{"formula": "NbTaO5", "sg": "Pm", "case": "Nb-site Zr (ZrNb), 1 in every 4 substituted", "xc": "DFT (PBEsol)", "substitution energy [eV]": 0.13}
{"formula": "chromium tantalate", "sg": "Cmmm", "case": "Ta-site Hf (HfTa), 1 in every 4 substituted", "xc": "DFT (PBE)", "remark": "doubtful", "substitution energy [eV]": -1.43}
{"formula": "1T-hafnium disulfide", "measured": "a = 3.623 Å, density 6 g/cm³ (hexagonal)", "xc": "PBE+D3(BJ)", "lattice parameter a [Å]": 3.605, "c-axis lattice parameter [Å]": 5.747, "ρ_calc [g/cm3]": 6.230, "average nearest-neighbor distance ⟨dNN⟩ [Å]": 2.541, "average interlayer spacing [Å]": 5.747}
{"formula": "tantalum diselenide", "sg": "C2/m", "case": "sheet, 2-layer slab", "measured": "TaSe2 (P63/mmc): work function 5.5 eV (film, 4 layers, in-situ ultraviolet photoemission)", "xc": "DFT (r2SCAN)", "work function Φ [eV]": 5.10}